Calculated properties

MACE-MPA-0 (machine-learned potential) predicts that AgCuInTe3 (Cm) has a lowest zone-centre optic mode frequency (negative when imaginary) of 40.66 cm⁻¹. MACE-MPA-0 (machine-learned potential) gives Co3Ir3Al5Ge (Cmm2) a bulk modulus K of 226 GPa. MACE-MPA-0 (machine-learned potential) predicts that Co4PdPt3 (P-6m2) has a second-order elastic constant C44 of 75.24 GPa, an isotropic Poisson ratio (VRH) of 0.315, a longitudinal wave speed c_L in a polycrystal of 4.835 km s⁻¹, a polycrystalline transverse sound velocity of 2.514 km s⁻¹ and a Debye temperature from elastic constants of 350.5 K. r2SCAN meta-GGA predicts that GeSi5 (C222) has an average volume per atom of 20.5 Å³/atom. DFT (PBEsol) predicts that ScMnPt2 (P4/mmm) ((001) plane strained biaxially by -1.2%) has a strain perpendicular to the (001) plane of 1.153 %. r2SCAN meta-GGA gives double perovskite barium zinc tungstate an effective mass of electrons of 1.52 m0. SevenNet-l3i5 (machine-learned potential) predicts that YScCu2O4 (P-3m1) ((0001) plane strained biaxially by -1.2%) has an average volume per atom of 14.2 Å³/atom. r2SCAN meta-GGA gives ordered ZnS0.25Se0.75 (Amm2) an average volume per atom of 21.9 Å³/atom. rev-vdW-DF2 gives MoPtSe3Te (Cm) a DOS near E_F (about ±0.2 eV) of 0.688 states/eV per atom. r²SCAN+rVV10 gives Al3SbSeS2 (Cm) (on the lattice of Al3AsSeS2) a DOS near E_F (about ±0.2 eV) of 0.386 states/eV per atom. DFT (PBEsol) gives Ba2PtCoSb2 (P-6m2) an enthalpy of formation of -0.63 eV/atom. DFT (PBEsol) predicts that Sc2FeGa4Sn2 (I4/mmm) (remark: doubtful) has a DOS near E_F (about ±0.2 eV) of 0.268 states/eV per atom. rVV10 predicts that C10H2CuF12O4 (P-1) has a lowest zone-centre optic mode frequency (negative when imaginary) of 28.57 cm⁻¹. DFT (PBEsol) predicts that LaCr2Si2 (I4/mmm) (+1.6% [110] uniaxial strain) has a strain averaged over the two transverse directions of -0.364 %. r²SCAN+rVV10 predicts that Ta2Nb7 (C2/m) (under 4 GPa) has a DOS near E_F (about ±0.2 eV) of 1.332 states/eV per atom. LDA (VWN) predicts that silicon(IV) selenide (P-3m1) has an effective mass of electrons of 0.31 m0. Stillinger-Weber (force field) predicts that elemental silicon (C2/m) ((010) plane strained biaxially by +2.4%) has an average volume per atom of 21.7 Å³/atom. In experiments on unstrained Si (Fd-3m), the volume is 20.02 Å³/atom (diffraction). r2SCAN meta-GGA predicts that Zr8CuNiGa2 (P422) has a calculated electronic band gap of 0.00 eV. DFT (PBEsol) predicts that FrLiHgTe2 (I-4m2) (remark: doubtful) has a mean clamped-ion dielectric constant of 8.381 and a direction-averaged n(0) of 2.895. PET-OMAD-S (machine-learned potential) gives Nb3TaVN5 (Cm) an average volume per atom of 10.3 Å³/atom. AM05 predicts that Ru (Fm-3m) has a DOS near E_F (about ±0.2 eV) of 1.025 states/eV per atom, a mean carrier speed at the Fermi energy of 7.026 10⁵ m/s, a VRH shear modulus G of 212.8 GPa, a VRH Young's modulus of 530.1 GPa, a second-order elastic constant C11 of 532.7 GPa and a second-order elastic constant C12 of 254.8 GPa. Experimentally, Ru (P63/mmc) has a shear modulus of 172.6 GPa. Experimentally, Ru (hcp, P63/mmc) has a Young's modulus of 422 GPa. HSE06 hybrid DFT gives zinc fluorozirconate (R-3) an enthalpy of formation of -3.42 eV/atom. DD-RSH-CAM predicts that C5H12Se4 (I-4) has a calculated direct band gap of 6.212 eV. rVV10 predicts that NbCoSe2 (P-4m2) ((001) plane strained biaxially by +3.6%) has a strain perpendicular to the (001) plane of -3.307 %. HSE06 hybrid DFT gives ordered ErTe0.5S0.5 (R-3m) a DOS near E_F (about ±0.2 eV) of 0.247 states/eV per atom, a spin polarisation in the vicinity of the Fermi level of 5.08 % and a maximum local spin moment of 2.995 Bohr magnetons. HSE06 hybrid DFT gives AlBi2Se4 (R-3m) a DOS near E_F (about ±0.2 eV) of 0.306 states/eV per atom. rVV10 predicts that carbon dioxide-I has a bulk modulus K of 11 GPa. Experiment gives it a bulk modulus of 8 GPa (from measured speeds of sound). HSE06 hybrid DFT predicts that AgAlGeS4 (I-4) (remark: doubtful) has an effective mass of electrons of 0.84 m0. DFT (PBEsol) gives Cr2ZnC (R-3m) an enthalpy of formation of -0.06 eV/atom. r²SCAN+D3(BJ) predicts that C4H3BrN2 (P21/c) (under 2 GPa) has a lowest zone-centre optic mode frequency (negative when imaginary) of 31.59 cm⁻¹. vdW-DF3-opt1 gives Ta3VAu2 (P1) (remark: doubtful: it includes the strain energy of another functional's geometry) an enthalpy of formation of -0.06 eV/atom. DFT (PBEsol) gives ordered MgTe0.2Se0.8 (Immm) ((100) plane strained biaxially by +2%, remaining dimensions unchanged) a hole effective mass m_h* harmonically averaged over directions of 0.413 m0, a strain-induced change in total energy of 7.427 meV/atom and an average in-plane stress (σ_xx + σ_yy)/2 (tensile > 0) of 2.726 GPa.